* ordered Na0.5Li0.5SnCl3 (R3, rhombohedral): hybrid DFT (HSE06) conduction-band effective mass 1.06 m0
* lanthanum molybdenum nitride (LaMoN3) (Cmcm, orthorhombic): DFT (PBEsol) conduction-band effective mass 1.11 m0
* rock-salt MgSe: r2SCAN+D3(BJ) crystal density 4.274 g/cc, ⟨dNN⟩ 2.717 Å, a-axis lattice constant 5.435 Å, average distance from the Mg site to its 2 nearest neighbors 2.717 Å; vs expt.: density = 4.21 g/cm³ (rock salt), a = 5.451 Å (NaCl type)
* Ga2AlP2As (Cm, monoclinic): DFT (r2SCAN) shortest center-to-vertex distance in the Al coordination polyhedron 2.363 Å, maximum first-shell bond length around aluminum 2.426 Å
* ordered Cs0.5Rb0.5In0.5Ga0.5O2 (I-4, tetragonal): DFT (PBEsol) E_form -1.68 eV atom⁻¹
* tungsten niobium carbide (W2Nb3C5) (P-6m2, hexagonal): DFT (r2SCAN) crystal density 10.59 g/cc, ⟨dNN⟩ 2.220 Å, a-axis lattice constant 2.989 Å, cell length c 14.31 Å, average distance from the Nb site to its 6 nearest neighbors 2.273 Å
* Sr3PBr3 (Pm-3m, cubic): HISS elastic constant C44 15.49 GPa, Poisson's ratio (Hill) 0.236, longitudinal acoustic velocity (polycrystalline average) 4.112 km s⁻¹, vt (polycrystal) 2.416 km s⁻¹, θD^el 246.5 K
* Ag3AsSe4 (P-43m): PET-OMAD-S (machine-learned potential) (remark: without LO-TO splitting) highest Γ-point phonon frequency 227 1/cm
* WC-type RuB: DFT (PBEsol) D(E) averaged from about 0.2 eV below to about 0.2 eV above EF 0.269 states/eV per atom, Fermi velocity averaged over the Fermi surface 6.717 10⁵ m/s
* ordered Sn0.4Ge0.6 (R3m, rhombohedral): r2SCAN-L theoretical energy band gap 0.00 eV
* ordered MgSe0.25Te0.75 (R3m, rhombohedral): DSH theoretical energy band gap 3.54 eV
* CaLa2Zn intermetallic (P4mm, tetragonal): DFT (r2SCAN) D(E) averaged from about 0.2 eV below to about 0.2 eV above EF 1.159 states/eV per atom, Fermi velocity averaged over the Fermi surface 2.890 10⁵ m/s, directionally averaged bare plasma frequency 3.606 eV, basal-plane Drude plasma energy ħω_p 3.797 eV, free-carrier plasma energy in the c direction 3.188 eV, directionally averaged resistivity–mean free path product 14.28 10⁻¹⁶ Ω m²
* ordered CdSn0.5Si0.5As2 (I-42m, tetragonal): HSE12s minimum optical phonon frequency ω_min at the Γ point (imaginary modes negative) 54.40 1/cm
* ordered Sr0.5Ca0.5O (P4/mmm, tetragonal): AM05 highest zone-center phonon frequency of the computed cell 374.2 1/cm, ΔH_mix relative to SrO (Fm-3m) and CaO (Fm-3m) 52.38 meV/atom
* NbCu3 intermetallic (Pm-3m, cubic): rVV10 cell volume per atom 14.2 Å³/atom
* calcium palladium ruthenium silicide (CaPdRuSi2) (F222, orthorhombic): DFT (PBEsol) theoretical energy band gap 0.00 eV
* NaCaSeCl (R3m, rhombohedral), in the NaSrSeCl lattice: DD-r2SCANH theoretical energy band gap 4.72 eV
* ordered Mg0.4Hg0.2Zn0.4Se (I-4m2, tetragonal), at a pressure of 1.5 GPa: DFT (PBEsol) (remark: without LO-TO splitting) highest Γ-point phonon frequency 338 1/cm
* CdHg2Zn2Se5 (I-4m2), +2% biaxial strain in the (001) plane: DFT (r2SCAN) a-axis lattice constant 4.277 Å, cell length c 29.33 Å, crystal density 6.431 g/cc, ⟨dNN⟩ 2.575 Å, shortest center-to-vertex distance in the Hg coordination polyhedron 2.670 Å, maximum first-shell bond length around mercury 2.671 Å
* ordered MgS0.2Se0.8 (I4/mmm, tetragonal), (001) biaxial strain, ε = +0.75%: BLYP theoretical energy band gap 1.90 eV
* hafnium germanide (Hf2Ge) (I4/mcm, tetragonal), under uniaxial strain of +1% in the [110] direction, other dimensions fixed: DFT (r2SCAN) (remark: without LO-TO splitting) highest Γ-point phonon frequency 248 1/cm
* Be3Zn2S3Se2 (R3m, rhombohedral): DFT (r2SCAN) conduction-band effective mass 0.40 m0
* BaCaPtAl intermetallic (R3m, rhombohedral): DFT (r2SCAN) a-axis lattice constant 4.354 Å, cell length c 24.73 Å, crystal density 4.902 g/cc, ⟨dNN⟩ 2.901 Å
* ScHfIrAg intermetallic (F-43m, cubic): MACE-MPA-0 (machine-learned potential) (remark: without LO-TO splitting) highest Γ-point phonon frequency 208 1/cm
* scandium sulfide (Sc4S) (R-3m, rhombohedral), at a pressure of 1 GPa: r2SCAN+D3(BJ) D(E) averaged from about 0.2 eV below to about 0.2 eV above EF 1.192 states/eV per atom
* TiS2 (P42/mnm): GFN1-xTB (tight binding) (remark: doubtful: it relaxed to a cell whose proportions differ from the given one's by over 8%) minimum optical phonon frequency ω_min at the Γ point (imaginary modes negative) 34.21 1/cm
* scandium rhodium carbide (ScRh3C) (Pm-3m, cubic): DFT (r2SCAN) cell volume per atom 13.5 Å³/atom
* ordered Sr0.5Ca0.5Ru2P2 (Cmmm, orthorhombic): DFT (PBEsol) longitudinal acoustic velocity (polycrystalline average) 5.410 km s⁻¹, vt (polycrystal) 3.372 km s⁻¹, θD^el 434.4 K
* tetragonal scheelite BiVO4 (I4_1/a, tetragonal), (001) biaxial strain, ε = +1%: MACE-MPA-0 (machine-learned potential) cell volume per atom 13.3 Å³/atom; vs expt.: unstrained BiVO4 (Pbcn): volume = 13.51 Å³/atom (diffraction)
* cesium gold fluoride (Cs2AuF) (R-3m, rhombohedral): hybrid DFT (HSE06) θD^el 99.32 K
* Rh4NiAu intermetallic (P4/mmm, tetragonal): HISS cell volume per atom 13.6 Å³/atom
* SrAu2GaSn (I-4m2): hybrid DFT (HSE06) theoretical energy band gap 0.00 eV